formula	symmetry	system	method	remark	result	experiment
Sc-Ta-Zn compound ScTaZn4	P63mc	-	DFT-HSE06	-	E_form -0.08 eV per atom	-
Zr-Mo-Ga compound Zr4MoGa	P4/mcc	-	DFT-HSE06	-	elastic stiffness coefficient c33 175.8 GPa; elastic stiffness coefficient c44 49.48 GPa; Hill-averaged Poisson ratio 0.358; longitudinal sound velocity vl (polycrystalline) 4.893 km/s; isotropic aggregate VS 2.299 km/s; Debye temperature from elastic constants 281.3 K	-
Hg3PdGa2Al3	P-62m	-	PET-MAD-S 1.6 (machine-learned potential)	-	elastic stiffness coefficient c11 86.33 GPa; elastic stiffness coefficient c12 78.46 GPa; elastic stiffness coefficient c13 64.37 GPa; elastic stiffness coefficient c33 83.25 GPa; elastic stiffness coefficient c44 -6.72 GPa	-
Ti2PtSiGe	I4/m	-	HISS+SOC	-	density of states N(E) averaged over approximately EF ± 0.4 eV 0.389 states/eV per atom	-
Ti3Te4	R-3	-1% biaxial strain in the (0001) plane	r2SCAN+D3(BJ)-ATM	-	volume 27.8 Å3/atom	-
Cd-Sn-Bi compound CdSnBi2	Pmmn	using the HgSnBi2 cell parameters	DFT-r2SCAN	-	mean nearest-neighbour distance 3.102 Å; ⟨d⟩ from the Cd site to its 8 NNs 3.256 Å	-
NiGaSi2O6	R3	R3 site ordering, fraction of unlike pairs = 23%	vdW-DF2	doubtful: it includes the strain energy of another functional's geometry	E_form -1.88 eV per atom	-
Cr-Co compound CrCo2	Pnma	-	DFT-r2SCAN	-	Debye temperature from elastic constants 624.5 K	-
Bi2O2Te	I4/mmm	sheared by +3% between the [100] and [001] axes	DFT-HSE06	-	mean nearest-neighbour distance 2.520 Å; d_min(Te–first shell) 3.360 Å; longest Te–X distance (X = first-shell neighbor) 4.401 Å	-
zinc cadmium tin oxide Zn3CdSn2O6	P4mm	-	DFT-HSE06	-	computed smallest direct gap 2.109 eV	-
Bi4STe5	Cm	+2.25% shear strain between [010] and [001]	rev-vdW-DF2	doubtful: the gap is so narrow that the bands may be inverted	me* 0.14 mₑ	-
Ru-Pt-Co-Al compound RuPtCoAl3	P4mm	-	DFT-PBEsol	-	net spin moment 0.04 μ_B/atom	-
indium aluminum antimonide In4Al3Sb7	R3m	R3m site ordering, fraction of unlike pairs = 43%	DFT-r2SCAN	-	computed smallest direct gap 0.690 eV	-
orthorhombic SrCuO2	-	sheared by +3.38% between the [001] and [100] axes	MS1	-	density of states N(E) averaged over approximately EF ± 0.2 eV 0.166 states/eV per atom	-
CS14	R-3m	external pressure of 4.5 GPa	PET-OMat-S+D3(BJ) (machine-learned potential)	-	lowest zone-center optical phonon frequency (negative if imaginary) -40.48 1/cm	-
tungsten selenide WSe2	P-6m2	external pressure of 1 GPa	rev-vdW-DF2	-	computed smallest direct gap 1.563 eV	WSe2 (P63/mmc) at ambient pressure: smallest direct gap = 1.69 eV (0 K, reflectance of the A exciton)